Computed values

With PBEsol, we obtain for U2Ti (P6/mmm) a lowest zone-center optical phonon frequency (negative if imaginary) of 124.3 cm^-1.
Calculations on ordered Tl₂Se₂.₅Te₀.₅ (I4/m) (at 0.5 GPa) with rMS-RPBEl yield a density of states within about 0.2 eV of the Fermi energy of 0.499 states/eV per atom.
Calculations on NiCu4 (I4/mmm) with PBEsol+SOC yield a density of states within about 0.2 eV of the Fermi energy of 0.541 states/eV per atom.
Calculations on NiSbSn (R-3m) (-1.5% biaxial strain in the (0001) plane, other dimensions held) with rSCAN yield a computed bandgap energy of 0.00 eV.
Calculations on C15 HfNi2 (Fd-3m) with LDA yield a density of states within about 0.2 eV of the Fermi energy of 0.671 states/eV per atom.
Calculations on Na₂MgGeS₄ (I4̄2m) with LDA yield a computed bandgap energy of 2.28 eV.
With r2SCAN, we obtain for Au5Zn4Pb (P4/mmm) (on the lattice of Au5Zn4Ge) a ⟨d_NN⟩ of 2.714 Å and a ⟨d⟩ from the Pb site to its 14 NNs of 3.202 Å.
Calculations on SrGe₃Te₄ (Pm) (on the lattice of BaGe3Te4) with revTPSS yield a computed bandgap energy of 0.59 eV.
Calculations on KGeBiI₆ (P312) with PBEsol yield a ΔE_f of -0.83 eV atom⁻¹.
Calculations on C2N4O4Se3 (C2/c) (on the lattice of C2N4O4S3) with r2SCAN+D3(BJ)-ATM yield a CBM effective mass of 1.92 m0.
With TM, we obtain for FeSe (P63/mmc) (remark: not the ground state) a net magnetization of 1.41 μ_B/atom.
With r2SCAN, we obtain for manganese monoselenide (P3̄m1) a computed direct band gap of 1.884 eV. In the lab, MnSe (F-43m) shows a band gap of 3.4 eV (film).